Calculated properties

| Crystal | Symmetry | Case | Functional | Remark | Result | experimental value |
|---|---|---|---|---|---|---|
| YSc3InN5 | Cm | - | mBJ | - | electron effective mass 0.47 electron masses | - |
| sodium scandium titanium oxide (NaScTi2O6) | P4/mmm | - | PBEsol | - | volume 11 Å³ per atom | - |
| ordered Ta0.5Nb0.5As | Imm2 | +1% biaxial strain in the (001) plane | LDA | - | volume 17 Å³ per atom | - |
| hexagonal zinc telluride | P6_3mc | - | r2SCAN | - | shear modulus (Hill average) 25.51 GPa; Young's modulus (Hill average) 65.39 GPa; elastic constant C11 86.43 GPa; elastic constant C12 36.13 GPa; elastic constant C13 25.09 GPa | ZnTe (F-43m): shear modulus 23.4 GPa, Young's modulus 61.1 GPa |
| Ga3PAs2 | Cm | +2.4% uniaxial strain along [001], other dimensions held | SevenNet-l3i5 (machine-learned potential) | - | energy relative to the unstrained cell 4.138 meV/atom; uniaxial stress, positive in tension 2.426 GPa | - |
| SiSeBr2 | C2/m | on the lattice of SiTeBr2 | rVV10 | - | density of states within about 0.2 eV of the Fermi level 0.322 states/eV per atom | - |
| barium strontium niobium oxide (BaSrNb2O6) | Fm-3m | - | PBEsol | - | density of states within about 0.2 eV of the Fermi level 0.250 states/eV per atom | - |
| gallium aluminum nitride (Ga2AlN3) | P3m1 | - | PBE+D3(BJ) | - | computed smallest direct gap 2.303 eV | Ga2AlN3 (alloy, P63mc): band gap 4.09 eV (film, photoluminescence peak) |
| zinc blende nickel(II) oxide | - | - | r2SCAN | - | density of states within about 0.2 eV of the Fermi level 0.722 states/eV per atom; mean Fermi velocity 2.059 10⁵ m/s; spin polarisation near the Fermi level -99.98 %; largest spin moment on one atom 1.631 μB | NiO (Fm-3m): ordered moment 1.81 μB (for Ni, neutron diffraction) |
| CuV2O6 | P-1 | +1.5% biaxial strain in the (010) plane | PBEsol | doubtful | strain normal to the (010) plane 0.051 % | - |
| platinum nickel silicide (PtNi7Si8) | Cm | - | SCAN | - | density of states within about 0.4 eV of the Fermi level 0.278 states/eV per atom | - |
| GeMoO5 | Pmn2_1 | -1.5% uniaxial strain along [010] | PBEsol | - | density of states within about 0.4 eV of the Fermi level 0.132 states/eV per atom; energy relative to the unstrained cell 5.717 meV/atom; uniaxial stress, positive in tension -9.750 GPa | - |
| Eu2ZrTiO6 | P4/mmm | - | MACE-MPA-0 (machine-learned potential) | - | formation energy -3.3 eV per atom | - |
| ordered Si0.5Ge0.5 | R-3m | - | PBEsol | without LO-TO splitting | highest zone-center phonon 467 cm⁻¹ | Si0.5Ge0.5 (diamond-type random alloy, Fd-3m): highest zone-centre phonon 490 cm⁻¹ (film, 300 K, Raman scattering) |
| InScSTe2 | - | freestanding sheet, -2% biaxial strain in its plane | HSE06 | - | computed smallest direct gap 1.723 eV | - |
| B2PN | P-4m2 | - | PBE+D3 | - | hole mass (harmonic mean over directions) 0.284 m_e | - |